optB86b-vdW run on intermetallic Fe₅Ir (#38) (remark: doubtful) finished: maximum spin magnetic moment on a single atom = 0.000 μB
r²SCAN+D3(BJ) run on NpOI (P4/nmm) finished: maximum spin magnetic moment on a single atom = 3.356 μB
DFT (r2SCAN) run on intermetallic Ru₂FeAl (#225), ↑↑ spin arrangement finished: maximum spin magnetic moment on a single atom = 3.029 μB
hybrid DFT (HSE06) run on manganese iron tin fluoride Mn₃FeSn₂F₁₂ (#5) finished: maximum spin magnetic moment on a single atom = 4.441 μB
DFT (PBEsol) run on CuGeF₄ (#15), constrained to the MnGeF₄ lattice finished: maximum spin magnetic moment on a single atom = 0.658 μB
hybrid DFT (HSE06) run on iron thallium telluride Fe₂TlTe₃ (#63), 90° spiral magnetic order finished: maximum spin magnetic moment on a single atom = 3.011 μB
mBJ run on ilmenite TiNiO₃, +2% strain applied along the [0001] axis finished: maximum spin magnetic moment on a single atom = 1.792 μB [measured: unstrained TiNiO3 (R-3): ordered moment = 2.25 μB (powder, for Ni, neutron diffraction)]
PBEsol+SOC run on UPt (Cmcm), +2.4% biaxial strain in the (001) plane (remark: doubtful: a label or description may not fit the structure that was computed) finished: maximum spin magnetic moment on a single atom = 0.651 μB
DFT (PBEsol) run on CrCsSb₂S₇ (#5), ↑↑ spin arrangement finished: maximum spin magnetic moment on a single atom = 2.520 μB
DSH run on potassium sodium manganese hydride KNaMnH₆ (#119) finished: maximum spin magnetic moment on a single atom = 3.718 μB
DD-r²SCANH run on francium chromium telluride FrCrTe₂ (#166) finished: maximum spin magnetic moment on a single atom = 3.498 μB
DFT (PBEsol) run on neptunium telluride Np₃Te₄ (#220) finished: maximum spin magnetic moment on a single atom = 3.900 μB
hybrid DFT (HSE06) run on Fe₂AgSbTe₄ (#5) finished: maximum spin magnetic moment on a single atom = 3.593 μB
rev-vdW-DF2 run on VB₂F₈ (#12) finished: maximum spin magnetic moment on a single atom = 2.695 μB
DFT (r2SCAN) run on thallium cobalt chloride TlCoCl₃ (#194), ↑↑ spin arrangement finished: maximum spin magnetic moment on a single atom = 2.540 μB
PBEsol+U run on CmCl₃ (#176) finished: maximum spin magnetic moment on a single atom = 6.772 μB
hybrid DFT (HSE06) run on PuKCO₅ (#194) finished: maximum spin magnetic moment on a single atom = 3.257 μB
PBEsol+U run on Ba2UMnS6 (Fm-3m), +1.5% uniaxial strain along [110] finished: maximum spin magnetic moment on a single atom = 4.209 μB
hybrid DFT (HSE06) run on D019 Co₃Mo (#194) (remark: doubtful: a reported test of magnetic order or of stability may not show what is said of it) finished: maximum spin magnetic moment on a single atom = 1.101 μB
SCAN+rVV10 run on intermetallic CoNi₅Cu₄ (#123) finished: maximum spin magnetic moment on a single atom = 2.013 μB
hybrid DFT (HSE06) run on H₄CoO₂F₂ (#12) finished: maximum spin magnetic moment on a single atom = 2.598 μB
hybrid DFT (HSE06) run on manganese copper nitride Mn₇CuN₂ (#123) (remark: doubtful: the cells may be in different spin or electronic states, so their differences needn't come from the stated change) finished: maximum spin magnetic moment on a single atom = 3.676 μB
PBEsol+U run on MgMnW2O8 (P2), spins parallel (remark: doubtful: the cell isn't fully relaxed) finished: maximum spin magnetic moment on a single atom = 4.587 μB
DFT (LDA) run on copper chloride CuCl₂ (#12), constrained to the CuBr₂ lattice finished: maximum spin magnetic moment on a single atom = 0.451 μB [measured: unstrained CuCl2 (monoclinic layered, C2/m): ordered moment = 0.5 μB (for Cu, 2 K, neutron powder diffraction)]